First-principles data

Compound  Space group  System  Functional  Mean atomic volume [Å^3/atom]  experimental value
NiMo2  P-3m1, no. 164  -  SevenNet-0 (machine-learned potential)  14.4  -
PtTe2  P-3m1  -  PBE+D3(BJ)  24.1  volume = 24.43 Å³/atom (diffraction)
BaPb3Al2Bi2O12  I4mm, no. 107  -  PBEsol  13.3  -
YSc2In2N5  R3m, no. 160  (0001) in-plane biaxial strain of +1.5%  PET-MAD-S 1.6 (machine-learned potential)  12.7  -
NbW3Te8  Pm, no. 6  -  rev-vdW-DF2  25.7  -
SiO2  P6322  -  BKS (force field)  16.9  SiO2 (P3221): volume = 13.03 Å³/atom (diffraction)
Sn2SiGeO8  Pmmm  +0.5% biaxial strain in the (001) plane  AM05  10.9  -
PbSiAs2  R3m, no. 160  pressure: 6 GPa  LDA  21.6  -
HfZr2TiO8  P-42m, no. 111  pressure: 2.5 GPa  PBE+U  10.9  -
MnVO4  Cmcm, no. 63  +1.5% axial strain in the [100] direction  LDA  10.5  -
WRu3O8  C2/m, no. 12  (010) in-plane biaxial strain of -4.5%  PBEsol  10.4  -
ordered Ta0.5Nb0.5N  P-6m2, no. 187  (0001) in-plane biaxial strain of -1.5%  PBEsol  10.2  -
ScGaO3  R-3, no. 148  R-3 ordering, 25% unlike pairs  PBEsol  10.6  -
ordered Zr0.5Hf0.5O2  Pnc2, no. 30  -  MACE-MPA-0+D3(BJ) (machine-learned potential)  12.5  -
InGa2AlAs4  Pm, no. 6  -  LDA  23.5  -
NiAs-type PtBi  P6_3/mmc, no. 194  -  PBEsol  22.6  volume = 22.13 Å³/atom (diffraction)